Calculated properties

DFT (PBEsol) gives CaCuAs2O7 [P2_1/c] a cell volume per atom of 12.8 Å³ per atom. Experimentally, it has a volume of 12.97 Å³/atom (diffraction).
DFT (r2SCAN) predicts that Rh4SnSb [Cmcm] has a cell volume per atom of 15.9 Å³ per atom.
DFT (r2SCAN) gives Sr7GaTi6Ir2O24 [P1] a cell volume per atom of 11.9 Å³ per atom.
DFT (r2SCAN) predicts that Sr3Ga2O6 [P2_1] has a cell volume per atom of 16.1 Å³ per atom.
DFT (r2SCAN) predicts that Sr4Ga6O12Se [I-43m] has a cell volume per atom of 18.9 Å³ per atom.
r2SCAN+rVV10 gives 1T-molybdenum disulfide [P-3m1] a cell volume per atom of 17.9 Å³ per atom. In the lab, MoS2 (R3m) shows a volume of 17.61 Å³/atom (diffraction).
DFT (r2SCAN) predicts that Sr2VO4Br [Pbcm] has a cell volume per atom of 17.8 Å³ per atom.
r2SCAN+rVV10 gives Hf3Sn [I4/mmm] a cell volume per atom of 21.5 Å³ per atom.
hybrid DFT (HSE06) predicts that Cr2TiO5 [C2/c] has a cell volume per atom of 10.1 Å³ per atom.
DFT (r2SCAN) gives La3Ni3Si [C2/m] a cell volume per atom of 22.0 Å³ per atom.
r2SCAN+rVV10 gives CdAu2GeTeSe3 [Cm] a cell volume per atom of 26.4 Å³ per atom.
r2SCAN+U gives Mo2O2(PO4)(P2O7) [P2_1/c] a cell volume per atom of 15.7 Å³ per atom.
r2SCAN+rVV10 gives NaHf5Te10 [P-1] a cell volume per atom of 31.5 Å³ per atom.
DFT (r2SCAN) predicts that Ba7SrRu16O48 [P-31m] has a cell volume per atom of 14.8 Å³ per atom.
PBE0 predicts that Ba4CaCuSi8B4O28 [Fmm2] has a cell volume per atom of 13.2 Å³ per atom.
DFT (r2SCAN) gives NiTi4V7O28 [R3] a cell volume per atom of 15.8 Å³ per atom.
r2SCAN0 predicts that Ba16MnZr7O32 [P4/mmm] has a cell volume per atom of 16.4 Å³ per atom.
r2SCANh predicts that MgBe7Ge8As4P12 [P1] has a cell volume per atom of 18.5 Å³ per atom.
r2SCANh gives LuBi7Ti16O44 [P1] a cell volume per atom of 12.1 Å³ per atom.
r2SCAN+rVV10 gives Hf4In5Al [Cmmm] a cell volume per atom of 21.3 Å³ per atom.
r2SCAN+U gives Na2MnSnO4 [P2/m] a cell volume per atom of 11.9 Å³ per atom.
hybrid DFT (HSE06) predicts that SrPH [R3m] has a cell volume per atom of 20.9 Å³ per atom.
DFT (r2SCAN) predicts that PtSi15B8P8 [C2] has a cell volume per atom of 15.3 Å³ per atom.
r2SCAN+rVV10 gives Hf2SnSb3 [P-4m2] a cell volume per atom of 23.5 Å³ per atom.